Calculated properties

formula & symmetry & case & method & E_f [eV per atom] & measured \\
\hline
cubic HNaO & P213, no. 198 & - & DFT-PBE & -1.28 & HNaO (Cmcm): formation enthalpy -427 kJ/mol (298 K) \\
MnFe2Si2 & P4/m & - & DFT-PBE & -0.40 & - \\
tetragonal AgZr2 & I4/mmm, no. 139 & - & DFT-PBE & -0.12 & - \\
Ba4Mo9S22 & Cm & - & r²SCAN+rVV10 & -1.23 & - \\
cubic CsHgI3 & P4332, no. 212 & - & DFT-PBE & -0.81 & - \\
NbSCl & R3m & - & r²SCAN+rVV10 & -1.46 & - \\
orthorhombic AgBaPd4 & Cmmm, no. 65 & - & DFT-r2SCAN & -0.37 & - \\
K2NiF4-type F4FeK2 & - & - & DFT-HSE06 & -2.78 & - \\
NaCuO2 & C2/m & - & DFT-PBE & -0.98 & - \\
orthorhombic CaI4La & Imma, no. 74 & spin polarisation off & r²SCAN+rVV10 & -1.68 & - \\
tetragonal B2CrSiTa4 & I4/mcm, no. 140 & spin polarisation off & DFT-PBE & -0.69 & - \\
cubic AuSn2 & Pa-3, no. 205 & - & DFT-r2SCAN & -0.06 & AuSn2 (Pbca): formation enthalpy -42.5 kJ/mol, or -0.147 eV per atom (by solution calorimetry) \\
triclinic MgO6ScV2 & P1, no. 1 & - & r²SCAN+U & -2.95 & - \\
monoclinic AsKMn4Se3 & Pm, no. 6 & - & DFT-r2SCAN & -0.87 & - \\
LiV4O8 & I-4m2 & - & DFT-r2SCAN & -2.55 & - \\
cubic Bi2Te5Th3 & I-43m, no. 217 & - & r²SCAN+rVV10 & -0.87 & - \\
perovskite CaO3Pb & - & - & DFT-r2SCAN & -1.95 & - \\
orthorhombic CdCs2I4 & C2221, no. 20 & - & r²SCAN+rVV10 & -1.33 & - \\
trigonal Mo2O8Zr & P-3m1, no. 164 & - & DFT-HSE06 & -2.39 & - \\
hexagonal AuGa3Ir2Th3 & P-62m, no. 189 & - & DFT-r2SCAN & -0.91 & - \\
SrCaSc2O5 & C2/m & - & DFT-PBE & -3.21 & - \\
monoclinic AgF7V & P21, no. 4 & - & r²SCAN+U & -2.30 & - \\
tetragonal Pt2Ti & I4/mmm, no. 139 & - & DFT-r2SCAN & -0.90 & - \\
YScS3 & Pnma & - & DFT-r2SCAN & -2.30 & - \\
MoSi2N4 & P63/mmc & - & DFT-PBE & -0.91 & - \\
rhombohedral Ba2BiO6Y & R-3, no. 148 & - & DFT-r2SCAN & -2.67 & - \\
Rh2TiSn & Fm-3m & - & DFT-PBE & -0.64 & - \\
Cs2CuGaCl6 & Imm2 & - & r²SCAN+rVV10 & -1.67 & - \\
geikielite (MgO3Ti) & R-3, no. 148 & - & DFT-HSE06 & -3.10 & formation enthalpy -1572.6 kJ/mol (geikielite, 298.15 K) \\
Co2PtAl4 & P4/mmm & - & DFT-PBE & -0.64 & - \\
PbSe & I41/a & - & DFT-PBE & -0.46 & PbSe (Fm-3m): formation enthalpy -99.2 kJ/mol (give or take 0.031, by oxide-melt solution calorimetry) \\
(As4S4)2(SCl2) & P1 & - & r²SCAN+D4 & -0.16 & - \\